DFT results

orthorhombic CaIrO3 (space group Cmcm, #63) | hybrid DFT (HSE06) | calculated minimum vertical gap between the valence and conduction bands: 1.51 eV
cubic Ta (space group Im-3m, #229) | vdW-DF-cx | cell length a: 3.283 Å; vs measured: a = 3.303 Å (body-centered cubic, 293 K)
HgIn2S4 thiospinel | DFT (r2SCAN) | enthalpy of formation: -0.6 eV/atom
KI (space group Fm-3m) | r2SCANh | TO phonon frequency at Γ: 100 cm⁻¹; vs measured: zone-centre TO phonon = 101 cm⁻¹ (table mostly at 300 K)
cubic ScNi2 (space group Fd-3m, #227) | vdW-DF-cx | Sc spin moment: 0.00 μ_B | Ni spin moment: 0.00 μ_B
rhombohedral Bi2Se3 (space group R-3m, #166) | r2SCAN-L | cell length a: 4.170 Å | c-axis length: 30.186 Å; vs measured: a = 4.14, c = 28.7 Å (tetradymite, 298 K)
monoclinic CaAl4O7 (space group C2/c, #15) | optB88-vdW | mean atomic volume: 13 Å³ per atom; vs measured: volume = 12.40 Å³/atom (diffraction)
monoclinic SmNbO4 (space group C2/c, #15) | DFT (PBEsol) | enthalpy of formation: -3.2 eV/atom
inverse spinel NiFe2O4 (space group Imma, #74) | r2SCANh | cell length a: 5.895 Å | cell parameter along the b axis: 5.878 Å | c-axis length: 8.275 Å
orthorhombic CeNiC2 (space group Amm2, #38) | OFR2 | G (polycrystalline average): 65.9 GPa | polycrystalline Young's modulus E: 174 GPa | isotropic Poisson ratio ν: 0.322 | C11: 206 GPa | C12: 77.6 GPa | C13: 113 GPa
Li4GeS4 (space group Pnma) | revPBE | cell length a: 14.287 Å | cell parameter along the b axis: 7.892 Å | c-axis length: 6.309 Å; vs measured: a = 14.034, b = 7.755, c = 6.15 Å (diffraction, on the paper's own axes)
hcp Sc (space group P63/mmc) | HSE06+D3 | cell length a: 3.228 Å | c-axis length: 5.229 Å; vs measured: a = 3.309, c = 5.256 Å (hcp)